Simulation summary

Q: What does DFT (PBEsol) give for TaWMoN3 (space group R3) (-0.75% uniaxial strain along [0001])?
A: The average volume per atom is 10.1 Å³/atom.

Task: estimate the r2SCAN meta-GGA result for tetragonal ordered Cs1.5Rb0.5O (space group P-4m2).
Answer: average volume per atom 29.7 Å³/atom

Task: estimate the DFT (PBEsol) result for orthorhombic Ti3TaCo4Ge4 (space group Pmm2).
Answer: average volume per atom 13.4 Å³/atom

Q: What does SevenNet-0 (machine-learned potential) give for Sc4Sb2AsP (space group P-3m1)?
A: The average volume per atom is 22.4 Å³/atom.

Task: estimate the r²SCAN+D3(BJ) result for tetragonal SrBi4O6Br2 (space group I4/mmm).
Answer: average volume per atom 19.0 Å³/atom

Q: What does MACE-MPA-0 (machine-learned potential) give for tetragonal Zr2WSi2 (space group P4/mbm) ((001) biaxial strain, ε = +1.6%)?
A: The average volume per atom is 17.2 Å³/atom.

Task: estimate the PET-OMat-S+D3(BJ) (machine-learned potential) result for Hg4As3P5 (space group P1).
Answer: average volume per atom 24.6 Å³/atom

Q: What does r²SCAN+SOC give for B2 CoGa (space group Pm-3m) (at 5 GPa)?
A: The average volume per atom is 11.2 Å³/atom.
Experimentally, CoGa (Pm-3m) at ambient pressure has a volume of 11.92 Å³/atom (diffraction).

Task: estimate the DFT (PBEsol) result for tetragonal PbCdTe2 (space group P-4m2).
Answer: average volume per atom 39.9 Å³/atom

Task: estimate the DFT (PBEsol) result for trigonal In2CoAu3Sn3 (space group P3m1) (remark: not the ground state).
Answer: average volume per atom 22.3 Å³/atom

Task: estimate the DFT-LDA result for rhombohedral MnTiCl6 (space group R-3).
Answer: average volume per atom 20.0 Å³/atom

Task: estimate the DFT (PBEsol) result for rhombohedral ordered AlAs0.375Sb0.625 (space group R3m) (at a pressure of 2 GPa).
Answer: average volume per atom 26.0 Å³/atom

Task: estimate the mBEEF result for cubic Fe4Ti3Si (space group Im-3m) (at a pressure of 10 GPa).
Answer: average volume per atom 11.4 Å³/atom

Q: What does MACE-MPA-0 (machine-learned potential) give for monoclinic TiRuNiSi3 (space group Pm)?
A: The average volume per atom is 13.2 Å³/atom.

Task: estimate the PET-OMat-S (machine-learned potential) result for monoclinic Ag5Se2Cl (space group C2/m).
Answer: average volume per atom 22.1 Å³/atom

Task: estimate the DFT (PBEsol) result for Pd8Mn (space group I4/mmm).
Answer: average volume per atom 14.4 Å³/atom

Task: estimate the TPSS result for trigonal ordered Cd0.5Hg0.5S0.5Se0.5 (space group P3m1) ((0001) biaxial strain, ε = -0.8%).
Answer: average volume per atom 28.2 Å³/atom

Q: What does MACE-MPA-0 (machine-learned potential) give for cubic MgMnCuPt (space group F-43m) (remark: not the ground state)?
A: The average volume per atom is 14.9 Å³/atom.

Task: estimate the AM05 result for rhombohedral Ru2Co3Si10 (space group R-3m) (at a pressure of 2.5 GPa).
Answer: average volume per atom 13.2 Å³/atom

Q: What does r²SCAN+rVV10 give for hexagonal MoRuGe (space group P-6m2)?
A: The average volume per atom is 14.5 Å³/atom.

Task: estimate the SevenNet-l3i5 (machine-learned potential) result for Mn2CdGa (space group P4/mmm).
Answer: average volume per atom 15.5 Å³/atom

Task: estimate the EAM (force field) result for L10 NiPt (space group P4/mmm).
Answer: average volume per atom 12.6 Å³/atom

Q: What does DFT (PBEsol) give for cubic TaFe (space group Pm-3m) (magnetic configuration: parallel)?
A: The average volume per atom is 13.9 Å³/atom.

Task: estimate the HSE06+D3 result for orthorhombic C2H2N2O (space group Pnma) (at a pressure of 4 GPa).
Answer: average volume per atom 9.4 Å³/atom